Computed values

Sc3Mn3Sn2 (P-6m2) / AM05 / atomic volume: 18.1 Å^3/atom
antifluorite Na2Se (Fm-3m) / GGA-PBEsol / atomic volume: 25.9 Å^3/atom [experimental value: volume 26.31 Å³/atom (diffraction)]
TaWC2 (Pmm2), +1% biaxial strain in the (001) plane / r²SCAN / atomic volume: 11.1 Å^3/atom
27R-SiC, +2.4% uniaxial strain along [1-100] / Tersoff (force field) / atomic volume: 10.3 Å^3/atom [experimental value: unstrained SiC (27-layer polytype, R3m): volume 10.34 Å³/atom (diffraction)]
ZnTe (F-43m), -1% biaxial strain in the (111) plane / GGA-PBE / atomic volume: 29.1 Å^3/atom [experimental value: unstrained ZnTe (F-43m): volume 28.08 Å³/atom (diffraction)]
cubic MgZnAl4O8 (F-43m) / CHGNet 0.3.0 (machine-learned potential) / atomic volume: 9.7 Å^3/atom
Mg2PdAg (P4/mmm), +3.6% biaxial strain in the (110) plane / GGA-PBEsol / atomic volume: 17.3 Å^3/atom
hexagonal AlB2As3 (P-6m2), at 6 GPa / PBE+D3(BJ) / atomic volume: 15.9 Å^3/atom